At the DFT (PBE) level, Al3PAs2 (space group Imm2) shows a volume of 22.6 Å³ per atom.

According to MACE-MPA-0 (machine-learned potential), In5Ga2Sb7 (space group No. 160) has a volume of 34.3 Å³ per atom.

At the MEAM (force field) level, NiCu (space group No. 43) shows a volume of 11.4 Å³ per atom.

According to DFT (PBE), TaNbN2 (space group Pmm2) has a volume of 10.9 Å³ per atom.

At the DFT (PBE) level, hexagonal rubidium arsenide (ε_biax = +1% in the (0001) plane) shows a volume of 45.7 Å³ per atom.

Experiment gives unstrained CuAl (C2/m) a volume of 14.03 Å³/atom (diffraction). At the DFT (LDA) level, CuAl (space group No. 187) (uniaxial [0001] strain of -0.75%) shows a volume of 12.8 Å³ per atom.

According to PET-OMat-S (machine-learned potential), Au3Si (space group Fm-3m) has a volume of 17.5 Å³ per atom.

According to DFT (PBEsol), Zr2Ti2VN5 (space group No. 166) (ε_biax = +1.6% in the (0001) plane) has a volume of 10.3 Å³ per atom.

At the rSCAN level, Cd5S4Se (space group No. 139) shows a volume of 20.9 Å³ per atom.

According to PET-OMat-S (machine-learned potential), CdCePd (space group No. 189) has a volume of 23.1 Å³ per atom.

According to rev-vdW-DF2, WMoS3Se (space group P3m1) (-1% biaxial strain in the (0001) plane) has a volume of 18.2 Å³ per atom.

At the DFT (PBEsol) level, Zr4In2CN (space group No. 164) shows a volume of 17.5 Å³ per atom.

According to DFT (PBE), Ga3Al3AsSb5 (space group No. 156) has a volume of 29.4 Å³ per atom.

According to PET-OMat-S (machine-learned potential), Li2InPTe (space group No. 123) has a volume of 22.0 Å³ per atom.

According to DFT (PBEsol), Te3MoO12 (space group No. 123) has a volume of 13.4 Å³ per atom.

At the DFT (PBEsol) level, K5Cl4I (space group No. 166) (at a pressure of 4 GPa) shows a volume of 27.9 Å³ per atom.

According to DFT (PBEsol), SiSn (space group No. 51) has a volume of 26.7 Å³ per atom.

According to PBEsol+SOC, Ni2AsSb (space group No. 187) (at a pressure of 6 GPa) has a volume of 14.8 Å³ per atom.

According to DFT (PBEsol), IrCuGa6 (space group No. 187) has a volume of 16.0 Å³ per atom.

Measurements on NaAgO (I-4m2) find a volume of 17.37 Å³/atom (diffraction). At the DFT (PBE) level, NaAgO (space group No. 216) shows a volume of 15.4 Å³ per atom.

In experiments on Zr2Cu (I4/mmm), the volume is 19.33 Å³/atom (diffraction). According to DFT (PBEsol), Zr2Cu (space group No. 140) has a volume of 18.4 Å³ per atom.

Measurements on GaP (F-43m) find a volume of 20.24 Å³/atom (diffraction). According to CHGNet 0.3.0 (machine-learned potential), gallium phosphide (GaP) (space group No. 166) has a volume of 21.0 Å³ per atom.

At the DFT (r2SCAN) level, wurtzite aluminum phosphide shows a volume of 20.6 Å³ per atom.

At the WC level, Zn6S5Se (space group No. 156) shows a volume of 19.7 Å³ per atom.

At the MACE-MPA-0 (machine-learned potential) level, Nb5O12 (space group No. 5) (remark: doubtful: it relaxed to a cell whose proportions differ from the given one's by over 8%) shows a volume of 16.9 Å³ per atom.

When CdCuF4 (I4/mcm) is measured, the volume is 12.21 Å³/atom (293 K, diffraction). At the MACE-MPA-0 (machine-learned potential) level, CdCuF4 (space group P4/mmm) (remark: not the ground state) shows a volume of 12.3 Å³ per atom.

According to PET-OMat-S (machine-learned potential), HfTiSi4 (space group No. 22) has a volume of 15.3 Å³ per atom.

According to DFT (PBE), Hf2N2O (space group No. 36) has a volume of 20.3 Å³ per atom.

At the DFT (PBEsol) level, SnSi3Ge4 (space group No. 38) shows a volume of 23.7 Å³ per atom.

According to DFT (PBEsol), CrMnNi2As2 (space group No. 189) (ε_biax = +1% in the (0001) plane) has a volume of 12.9 Å³ per atom.

When unstrained InAs (F-43m) is measured, the volume is 27.79 Å³/atom (diffraction). At the r2SCAN+D4 level, zinc-blende indium arsenide (ε_biax = +1% in the (001) plane) shows a volume of 28.4 Å³ per atom.

At the PET-OMat-S (machine-learned potential) level, BaMnSn2 (space group No. 139) shows a volume of 31.7 Å³ per atom.